Crystal & Space group & System & Theory & Remark & Result & measured \\
\hline
211 MAX phase AlCCr$_{2}$ & - & - & PBEsol & - & longitudinal sound speed 8.50 km/s; transverse sound velocity 5.15 km/s; θ$_{D}$ 766 K & longitudinal speed of sound 7.215 km/s (polycrystal, ultrasonic speeds of sound), transverse speed of sound 4770 m/s (211 MAX phase), Debye temperature 673 K (211 MAX phase, calorimetric) \\
Nb$_{2}$O$_{6}$Sn & C2/c & - & BEEF-vdW & - & lattice parameter a 17.376 Å; lattice constant b 4.941 Å; length of lattice vector c 5.710 Å; lattice parameter β 92.04 deg & Nb2O6Sn (C2/c): a = 17.12 Å (film, 20 nm, X-ray diffraction, on the paper's own axes) \\
HgO$_{4}$S & Pmn2$_{1}$ & - & B3LYP & - & volume 13.7 Å³/atom & volume 12.65 Å³/atom (diffraction) \\
B2 CoTi & - & - & LAK & - & formation energy per atom -0.34 eV atom⁻¹ & formation enthalpy -82.6 kJ/mol (298 K, direct synthesis calorimetry) \\
γ'-Bi$_{2}$MoO$_{6}$ & - & - & HSE06+D3 & D3 may have made this false & formation energy per atom -1.58 eV atom⁻¹ & - \\
olivine-type LiNiO$_{4}$P & - & - & r²SCANh & - & computed electronic band gap 4.81 eV & optical gap 5.1 eV (powder, main absorption edge in diffuse reflectance) \\
lacunar spinel GaSe$_{8}$V$_{4}$ & F$\bar{4}$3m & - & B3LYP & - & magnetic moment 0.54 μB per atom & GaSe8V4 (rhombohedral lacunar spinel, R3m): saturation moment per atom 0.06462 μB (single crystal, in a saturating field, SQUID magnetometry) \\
In4Te3 & Pnnm & on the r2SCAN+rVV10 structure & r²SCAN with spin-orbit coupling & - & computed electronic band gap 0.31 eV & band gap 0.48 eV (In4Se3 type, orthorhombic, direct) \\
CaZn2N2 & P-3m1 & - & B3LYP & - & computed electronic band gap 2.12 eV & band gap 1.9 eV (crystalline CaZn2N2, powder, 300 K, optical absorption) \\
β-CdP$_{2}$ & P4$_{3}$2$_{1}$2 & - & PBE0 & - & formation energy per atom -0.20 eV atom⁻¹ & - \\
olivine-type Cd$_{2}$GeO$_{4}$ & - & on the r2SCAN structure & G0W0 from HSE06 & - & computed electronic band gap 3.78 eV & band gap 3.15 eV (powder, photoelectrolysis spectra) \\
RbCoF3 & Pm-3m & - & AM05 & - & lattice parameter a 4.104 Å & a = 4.141 Å (cubic perovskite, 298 K) \\